First-principles data

According to r2SCAN, CoBaNaH6 in F-43m has a hydrostatic charge constant (d_h) of 0.0 pC/N, a max. piezoelectric shear coefficient d_shear of 37.5 pC/N and a k²_max (thickness-shear mode) of 18.7 %.
According to r2SCAN, with a core hole, Ni2MgLa2 in P4/mbm (element: Ni) has a mean Ni 2p3/2 core-level binding energy from core-hole calculations of 852.17 eV and a site-to-site spread in Ni 2p3/2 binding energy (max − min) of 0.00 eV.
At the HSE06 level, BiBa2SbO6 in R-3 shows an enthalpy of formation of -2.04 eV/atom.
According to r2SCAN+rVV10, Bi7PdNa8Sb2 in P4/mmm has an energy above the convex hull of competing phases of 40 meV per atom and a DOS at E_F of 0.35 per eV per atom.
According to the Bethe-Salpeter equation (on r2SCAN's bands, from G0W0's gap), Li2GeWO6 in R3 (gap: G0W0) has a calculated E_opt (lowest bright exciton, QP gap from G0W0) of 4.07 eV.
At the r2SCAN+rVV10 level, BiAcBr in Cmcm shows a solar absorptance of a flat surface of 61 %, a plasmonic FOM (−Re ε/Im ε) at 633 nm of 0.00 and a reflectance at 633 nm of 37 %.
At the r2SCAN+rVV10, with polar phonons by Feynman's polaron level, CsH in Pm-3m shows a phonon-renormalised electron mass (Fröhlich polaron) of 0.779 m_e and a Fröhlich polaron mass for holes of 0.733 m_e.
At the r2SCAN level, Al2CaP2 in P63/mmc shows a volume per atom of 21.3 Å3/atom.
Experiment gives ZrBaO3 (Pm-3m) a band gap of 5.0 eV (perovskite, powder, optical spectroscopy). At the GW (G₀W₀@HSE06) level, cubic ZrBaO3 (start: HSE06) shows a calculated energy gap of 5.55 eV.
At the r2SCAN+rVV10 level, Bi2BrF5 in Pm shows an enthalpy of formation of -2.29 eV/atom.
According to r2SCAN+rVV10, La3TiSb5 in P63/mcm has a largest intraband plasma frequency of 4.53 eV and a plasma frequency anisotropy ω_p,max/ω_p,mid of 2.3.
According to r2SCAN, SnPdMg in P-62m has a solar absorptance of a flat surface of 35 %, a plasmonic FOM (−Re ε/Im ε) at 633 nm of 0.33, a reflectance at 633 nm of 56 %, a daylight transmittance at a film thickness of 10 nm of 27 %, a polarised reflectance contrast ΔR at 633 nm of 35 points and a ratio of the second-largest to the largest principal plasma energy of 0.82.
At the HSE06 level, CuLiRb2Te2 in P-4m2 shows a calculated energy gap of 2.06 eV.
At the r2SCAN+rVV10 level, GeSbTe in P-3m1 shows a ρ of 6.12 g/cm³, an energy above the convex hull of competing phases of 40 meV per atom, a cohesive energy E_c of 3.15 eV/atom and a DOS at E_F of 0.05 per eV per atom.
According to r2SCAN, MgLa3O4N in P4/mmm has a CBM effective mass of 0.43 m_e.
According to r2SCAN, BiAcSe in I4/mmm has a ρ of 8.87 g/cm³, an energy above the convex hull of competing phases of -67 meV per atom, a cohesive energy E_c of 4.45 eV/atom and a DOS at E_F of 0.08 per eV per atom.